Calculated properties

Calculations on CaP4 (P21/c) with r2SCAN meta-GGA yield a compression modulus of 53 GPa.
Calculations on CaNaSiTl (F-43m) with PET-OMat-S (machine-learned potential) (remark: without LO-TO splitting) yield a highest Γ-point phonon frequency of 172 cm⁻¹.
Calculations on CoCu2S3 (Pmmn) (+1% uniaxial deformation along [001], cell otherwise fixed) with PBEsol+DMFT yield a maximum long-time d-shell magnetic moment in the paramagnetic phase of 0.282 Bohr magnetons, a maximum instantaneous local moment of a d shell of 1.536 Bohr magnetons and a quasiparticle mass renormalization of 1.270.
Calculations on Cu3Ti-type Cu3Sn (+3% [010]/[100] shear strain) with PET-OMat-S (machine-learned potential) yield a total energy per atom referenced to zero strain of 2.131 meV/atom and a σ_shear of 1.627 GPa.
With HSE06 hybrid DFT, we obtain for GePZr3 (P1) (Cm-ordered, unlike-pair fraction 38%) an electronic DOS in a window of about ±0.4 eV centered on the Fermi energy of 0.450 states/eV per atom.
With r2SCAN meta-GGA, we obtain for GaN2Y (C2/m) (in the unit cell of YInN2) an average distance from each atom to its closest neighbor of 2.231 Å and a Ga-site bond length averaged over the 6 nearest neighbours of 2.346 Å.
With r²SCAN+D3(BJ), we obtain for C7F5N (Pc) (remark: doubtful) an electron band mass of 5.61 m_e.
With DFT (PBEsol), we obtain for ordered Sr0.25Ca1.75Ni (P1) ((100) plane strained biaxially by +1.5%) an electronic DOS in a window of about ±0.4 eV centered on the Fermi energy of 0.825 states/eV per atom, a total energy per atom referenced to zero strain of 1.808 meV/atom and a mean in-plane stress (negative in compression) of 0.659 GPa.
Calculations on B3N2P (Fmm2) with HSE06+D3(BJ) yield a computed min. direct gap of 1.486 eV.
Calculations on CGaMnNb (P-6m2) with DFT (PBEsol) yield a magnetization M of 0.21 Bohr magnetons per atom.
Calculations on Ba2NbO6Sc (Amm2) ((010) plane strained biaxially by -4.5%) with DFT (PBEsol) yield a total energy per atom referenced to zero strain of 59.29 meV/atom and a mean in-plane stress (negative in compression) of -16.12 GPa.
With r2SCAN meta-GGA, we obtain for Ba2IrPtSb2 (P-6m2) a lowest optical phonon frequency at Γ (imaginary shown as negative) of 38.78 cm⁻¹.
With HSE06+D3, we obtain for gray selenium (remark: doubtful: two programs disagree under rev-vdW-DF2) a computed energy band gap of 2.12 eV. As measured, Se (P3121) has a band gap of 1.77 eV (hexagonal).
With mTASK, we obtain for C6H3I3 (P212121) a hole effective mass (harmonic mean over directions) of 2.382 m_e.
With DFT (PBEsol), we obtain for lanthanum arsenate (I41/a) a V/N of 13.1 Å³ per atom.
With PET-OMAD-S (machine-learned potential), we obtain for AsAuCu2Se4 (P-42m) a formation enthalpy of 0.03 eV/atom.
With r²SCAN+rVV10, we obtain for foordite (tin niobate) an onset energy of strong light absorption (abs. coeff. 10/μm) of 2.487 eV, a 589 nm reflectivity of 25.08 %, an index of refraction n for 589 nm light of 2.994, a k (589 nm) of 0.183, an index of refraction n for 193 nm light of 1.965 and a k (193 nm) of 1.624.
With r2SCAN meta-GGA, we obtain for Cd2S2SeZn (Cmc21) a computed min. direct gap of 1.675 eV.
Calculations on Br2I6NbTa (C2) (-0.75% [010] uniaxial strain) with HSE06+D3 yield an electron band mass of 1.56 m_e.
Calculations on BeMg3S4 (P-43m) with PET-MAD-S 1.6 (machine-learned potential) yield a V/N of 20.4 Å³ per atom.
Calculations on Fe6NSc2 (P4/mmm) with PET-OMat-S (machine-learned potential) yield a second-order elastic constant C44 of 56.07 GPa, a Hill-averaged Poisson ratio of 0.314, a longitudinal wave velocity of the polycrystalline aggregate of 5.437 km/s, a transverse sound velocity vt of the polycrystalline aggregate of 2.830 km/s and a Debye temperature from elastic constants of 409.7 K.
Calculations on tungsten tetraboride (Immm) (+3.38% [100]/[010] shear strain) with r2SCAN meta-GGA yield an average distance from each atom to its closest neighbor of 1.873 Å, a minimum first-shell distance around B of 1.790 Å and a distance from B to its farthest first-shell neighbor of 1.942 Å.
Calculations on LiNaS2Zn (P3m1) with HSE06 hybrid DFT yield a computed min. direct gap of 3.036 eV and a hole effective mass (harmonic mean over directions) of 0.755 m_e. Measurements on LiNaS2Zn (alloy, P-3m1) find a band gap of 3.41 eV (UV-Vis transmission).
With r2SCAN meta-GGA, we obtain for IrLi2Na2O4 (C2/m) a maximum local spin moment of 0.538 Bohr magnetons.
Calculations on Mg2SeTe5Zn4 (P3m1) with PET-OMat-S (machine-learned potential) yield a formation enthalpy of -0.62 eV/atom.
Calculations on PbSn3Te4 (Pm-3m) (at 1.5 GPa) with M08-HX yield a computed min. direct gap of 2.603 eV.
Calculations on CaCl6Si (R-3) with DFT (PBEsol) yield an electron band mass of 1.98 m_e.
With rMS-RPBEl, we obtain for AlCoF6 (R-3) (remark: doubtful: the average over energy may be far from the value at the Fermi level itself, and can even change the other way) an electronic DOS in a window of about ±0.2 eV centered on the Fermi energy of 0.631 states/eV per atom.
With DFT (PBEsol), we obtain for MnNb7 (I4/mmm) a lowest optical phonon frequency at Γ (imaginary shown as negative) of 116.5 cm⁻¹.
Calculations on Ga2Na2SeTe3 (Fmm2) with HSE06 hybrid DFT yield a computed min. direct gap of 1.345 eV.
With HSE06 hybrid DFT, we obtain for GePbSe4Sr (Ama2) an onset energy of strong light absorption (abs. coeff. 10/μm) of 2.850 eV, a 589 nm reflectivity of 24.82 %, an index of refraction n for 589 nm light of 2.986, a k (589 nm) of 0.000, an index of refraction n for 193 nm light of 2.045 and a k (193 nm) of 1.957.
Calculations on Fe4Hf3V (P4/mmm) with N12 yield a magnetization M of 0.11 Bohr magnetons per atom.